{"compound": "Sn2Si3C5", "space_group": "R3m, rhombohedral", "system": "Bi substituting for Si (Bi_Si) (site 2 of 3), substituted fraction x = 1/9", "method": "PBE", "computed largest energy gap near the Fermi level [eV]": 0.382, "computed HOMO-LUMO energy gap ΔEHL [eV]": 0.000}
{"compound": "GaAlO3", "space_group": "Cc, monoclinic", "system": "P substituting for O (P_O) (next to 1 Al and 2 Ga), substituted fraction x = 1/24", "method": "HSE06@PBE", "remark": "doubtful", "computed largest energy gap near the Fermi level [eV]": 2.433, "expt.": "GaAlO3 (alloy, R-3c): band gap 6.45 eV (film, XPS energy-loss onset)"}
{"compound": "SnGeSeTe", "space_group": "R3m", "system": "neutral Ge-on-Te antisite, 28-atom cell", "method": "PBEsol", "computed largest energy gap near the Fermi level [eV]": 0.258, "computed HOMO-LUMO energy gap ΔEHL [eV]": 0.000}
{"compound": "WMo3Se8", "space_group": "Pmm2", "method": "WC", "computed largest energy gap near the Fermi level [eV]": 0.862, "computed HOMO-LUMO energy gap ΔEHL [eV]": 0.862}
{"compound": "InHF2", "space_group": "P4/mmm, tetragonal", "method": "HSE06", "computed largest energy gap near the Fermi level [eV]": 2.398, "computed HOMO-LUMO energy gap ΔEHL [eV]": 2.398}
{"compound": "Mg3ZnO4", "space_group": "Cmmm, orthorhombic", "system": "Ag substituting for Zn (Ag_Zn), substituted fraction x = 1/4", "method": "PBEsol", "computed largest energy gap near the Fermi level [eV]": 1.761, "computed HOMO-LUMO energy gap ΔEHL [eV]": 0.000}
{"compound": "Sc4InN5", "space_group": "R-3m", "system": "O substituting for N (site 3 of 3), 6.67% O", "method": "vdW-DF2", "computed largest energy gap near the Fermi level [eV]": 0.747, "computed HOMO-LUMO energy gap ΔEHL [eV]": 0.000}
{"compound": "cubic BaZrO3", "system": "neutral vacancy on the Zr sublattice (V_Zr), supercell of 40 atoms", "method": "r²SCAN", "remark": "doubtful: the moment doesn't fit the electron count, so bands are partly filled on this k-mesh", "computed largest energy gap near the Fermi level [eV]": 2.978, "computed HOMO-LUMO energy gap ΔEHL [eV]": 0.000, "expt.": "undoped BaZrO3 (Pm-3m): band gap 4.97 eV (powder, 295 K, diffuse reflectance)"}